Computed values

Formula & Space group & System & Functional & Remark & Result & expt. \\
\hline
FeIr₃ & R-3m, #166 & - & PBEsol & - & N(E) within ~0.4 eV of EF 1.230 states/eV per atom; spin polarization near the Fermi level 4.72 %; maximum site-projected spin moment 0.853 μB & - \\
In2Al3Sb5 & I-4m2 & - & r²SCAN & - & elastic constant C13 38.08 GPa; elastic constant C33 75.67 GPa; elastic constant C44 35.50 GPa; Poisson's ratio (Voigt–Reuss–Hill average) 0.268; empirical-model Hv 4.225 GPa; longitudinal sound velocity vl (polycrystalline) 4.278 km/s & - \\
HfTaNi4Si4 & Cmmm & at 20 GPa & r²SCAN & - & cell volume per atom 11.9 Å^3/atom & - \\
ordered Mg₀.₅Zn₀.₅O & I4₁/amd, #141 & - & MACE-MPA-0 (machine-learned potential) & without LO-TO splitting & top zone-centre optical mode 460 cm⁻¹ & - \\
Hf₃Co₆Al₂In & Immm, #71 & - & PBEsol & - & formation energy referenced to the Fm-3m phases of HfCo₂Al and HfCo₂In 4.173 meV atom⁻¹; Poisson's ratio (Voigt–Reuss–Hill average) 0.284; longitudinal sound velocity vl (polycrystalline) 5.341 km/s; isotropic aggregate VS 2.933 km/s; Debye temperature from elastic constants 406.8 K & - \\
Al₃NPAs & P3m1, #156 & external pressure of 4 GPa & r²SCAN & - & lowest ω_opt(Γ) (< 0 if imaginary) 81.35 cm⁻¹ & - \\
KHO & Cmc21 & - & MACE-MPA-0 (machine-learned potential) & - & cell volume per atom 14.6 Å^3/atom & KHO (P21/c): volume 14.04 Å³/atom (diffraction) \\
K₄ZnSb₂ & R-3m, #166 & -2% (10-10) biaxial strain & HSE06 & - & lowest ω_opt(Γ) (< 0 if imaginary) 22.07 cm⁻¹ & - \\
Ba₂ScO₃F & P4/nmm, #129 & under uniaxial strain of -2.4% in the [001] direction & PBEsol & - & E_strained − E_unstrained 3.292 meV atom⁻¹; uniaxial stress (tension positive) -2.769 GPa & - \\
Zr₅Ir & Cmmm, #65 & - & HSE06 & - & computed energy band gap 0.00 eV & - \\
Tl4AgBr3I2 & C2/m & - & r²SCAN & - & average distance from the Ag site to its 6 nearest neighbors 3.080 angstrom & - \\
Mg2Hg3Te5 & I-4m2 & - & LDA & - & mh* (harmonic average over directions) 0.114 mₑ & - \\
ordered Si₀.₅Ge₀.₅O₂ & C2/c, #15 & - & CAM-B3LYP+SOC & - & computed energy band gap 9.53 eV & - \\
wurtzite GaN & P63mc & -1.2% uniaxial strain along [1-100] & HSE06 & - & computed energy band gap 3.17 eV & unstrained GaN (P63mc): band gap 3.39 eV (bulk) \\
NiPbO₃ & R-3, #148 & - & r²SCAN & - & lowest ω_opt(Γ) (< 0 if imaginary) 86.44 cm⁻¹ & - \\
Ba₂In₃Ge & R-3m, #166 & - & HSE06 & - & N(E) within ~0.2 eV of EF 0.380 states/eV per atom; modulus of rigidity (Hill average) 26.88 GPa; polycrystalline Young's modulus (Hill) 65.13 GPa; elastic constant C11 78.23 GPa; elastic constant C12 21.67 GPa; elastic constant C13 20.47 GPa & - \\
Sc₃RhAl₃Si₂ & P-62m, #189 & - & PBEsol & - & elastic constant C33 213.0 GPa; elastic constant C44 106.9 GPa; Poisson's ratio (Voigt–Reuss–Hill average) 0.208; longitudinal sound velocity vl (polycrystalline) 7.495 km/s; isotropic aggregate VS 4.551 km/s; Debye temperature from elastic constants 585.9 K & - \\
Li₆PO₅Br & F-43m, #216 & - & HSE06+BSE & - & lowest direct exciton binding energy 0.850 eV; spectral position of the lowest-energy bright exciton 6.249 eV; 589 nm refractive index with excitonic contributions included 1.774 & - \\
Mo₃N & P6₃22, #182 & - & r2SCAN+SOC & - & computed energy band gap 0.00 eV & - \\
ScGaSe₂O₆F₂ & Pm, #6 & using the LuScSe₂O₆F₂ cell parameters & DSH & - & computed Eg^dir 6.344 eV & - \\
ordered BaS₀.₅Se₀.₅ & P4/mmm, #123 & - & r²SCAN & - & static εr 13.4 & - \\
TaZr2TiN4 & Pmm2 & - & r²SCAN & - & electrical resistivity at 300 K 26.3 μΩ·cm & - \\
AgHg₂AlSe₄ & I-42m, #121 & - & r²SCAN & - & electron effective mass m* 0.06 mₑ & - \\
MgPb₂SnTeS₃ & Pm, #6 & - & optB86b-vdW & doubtful: it includes the strain energy of another functional's geometry & formation energy referenced to the P2/m phases of MgPb₂SnTe₄ and MgPb₂SnS₄ 31.14 meV atom⁻¹ & - \\
Ga2SnI6 & R3 & - & SCAN+rVV10 & - & mh* (harmonic average over directions) 1.230 mₑ & - \\
InAl₂GaAsP₃ & Pm, #6 & - & PBEsol & - & cell volume per atom 22.1 Å^3/atom & - \\
CsCdP & P4/nmm & - & HSE06 & - & electron effective mass m* 0.27 mₑ & - \\
Pb₃GeO₈ & R-3, #148 & - & HSE06 & - & electron effective mass m* 0.10 mₑ & - \\
ZnScGaS₃Te & P1, #1 & - & r²SCAN & - & ΔHf -1.10 eV/atom & - \\
SrCaNBr & P2/m, #10 & - & LDA & - & mh* (harmonic average over directions) 1.865 mₑ; modulus of rigidity (Hill average) 36.81 GPa; polycrystalline Young's modulus (Hill) 92.00 GPa; maximum zone-centre vibrational frequency of the computational cell 447.3 cm⁻¹; formation energy referenced to the R-3m phases of Sr₂NBr and Ca₂NBr 28.32 meV atom⁻¹; Poisson's ratio (Voigt–Reuss–Hill average) 0.250 & - \\
BaHfP₂O₈ & P-3m1, #164 & - & MACE-MPA-0 (machine-learned potential) & - & cell volume per atom 15.7 Å^3/atom & - \\
K₃Ta₂NbO₉ & P-3m1, #164 & - & r²SCAN & - & lowest ω_opt(Γ) (< 0 if imaginary) -115.1 cm⁻¹; ⟨ε∞⟩ 5.178; direction-averaged n(0) 2.276; extraordinary minus ordinary refractive index -0.003 & - \\